In experiments on SnSe (Pnma), the smallest direct gap is 1.3 eV (bulk).
Q: What does G0W0 from r²SCAN give for alpha-tin selenide (start: r²SCAN)?
A: The minimum direct G0W0 band gap (r2SCAN starting point) is 1.55 eV and the lowest direct bandgap relative to the fundamental bandgap (one-shot GW from r2SCAN) is 0.24 eV.

Task: estimate the G0W0 from r²SCAN result for zirconium molybdate in P-31c (start: r²SCAN).
Answer: minimum direct G0W0 band gap (r2SCAN starting point) 5.27 eV and lowest direct bandgap relative to the fundamental bandgap (one-shot GW from r2SCAN) 0.08 eV

In experiments on PbS (Fm-3m), the smallest direct gap is 0.41 eV (rocksalt, 300 K, direct).
Q: What does G0W0 from r²SCAN give for galena (lead sulfide) (start: r²SCAN)?
A: The minimum direct G0W0 band gap (r2SCAN starting point) is 0.92 eV and the lowest direct bandgap relative to the fundamental bandgap (one-shot GW from r2SCAN) is 0.00 eV.

In the lab, MgTe (F-43m) shows a band gap of 3.5 eV (quoted in the Experimental column of Table 1).
Q: What does G0W0 from r²SCAN give for NiAs-type magnesium telluride (start: r²SCAN)?
A: The minimum direct G0W0 band gap (r2SCAN starting point) is 3.39 eV and the lowest direct bandgap relative to the fundamental bandgap (one-shot GW from r2SCAN) is 1.31 eV.

Q: What does G0W0 from r²SCAN give for CdBeTe2 in I-42d (start: r²SCAN)?
A: The minimum direct G0W0 band gap (r2SCAN starting point) is 3.05 eV and the lowest direct bandgap relative to the fundamental bandgap (one-shot GW from r2SCAN) is 0.00 eV.

Q: What does G0W0 from r²SCAN give for Li2CdTiTe4 in I-42m (start: r²SCAN)?
A: The minimum direct G0W0 band gap (r2SCAN starting point) is 2.33 eV and the lowest direct bandgap relative to the fundamental bandgap (one-shot GW from r2SCAN) is 0.55 eV.

Measurements on NaSbO3 (R-3) find a band gap of 3.6 eV (ilmenite).
Task: estimate the G0W0 from r²SCAN result for ilmenite sodium antimonate in R-3 (start: r²SCAN).
Answer: minimum direct G0W0 band gap (r2SCAN starting point) 5.46 eV and lowest direct bandgap relative to the fundamental bandgap (one-shot GW from r2SCAN) 0.17 eV

Task: estimate the G0W0 from r²SCAN result for lutetium tungstate in R-3c (start: r²SCAN).
Answer: minimum direct G0W0 band gap (r2SCAN starting point) 7.65 eV and lowest direct bandgap relative to the fundamental bandgap (one-shot GW from r2SCAN) 0.03 eV

Task: estimate the G0W0 from r²SCAN result for AlGeTe in R-3m (start: r²SCAN).
Answer: minimum direct G0W0 band gap (r2SCAN starting point) 1.39 eV and lowest direct bandgap relative to the fundamental bandgap (one-shot GW from r2SCAN) 0.00 eV

Q: What does G0W0 from r²SCAN give for ordered Sn0.1Si0.9 in I-4 (start: r²SCAN)?
A: The minimum direct G0W0 band gap (r2SCAN starting point) is 1.86 eV and the lowest direct bandgap relative to the fundamental bandgap (one-shot GW from r2SCAN) is 0.61 eV.

Task: estimate the G0W0 from r²SCAN result for Ca4Bi2O in I4/mmm (start: r²SCAN).
Answer: minimum direct G0W0 band gap (r2SCAN starting point) 2.26 eV and lowest direct bandgap relative to the fundamental bandgap (one-shot GW from r2SCAN) 0.27 eV

Q: What does G0W0 from r²SCAN give for SrSnO2 in Pmmn (start: r²SCAN)?
A: The minimum direct G0W0 band gap (r2SCAN starting point) is 2.45 eV and the lowest direct bandgap relative to the fundamental bandgap (one-shot GW from r2SCAN) is 0.08 eV.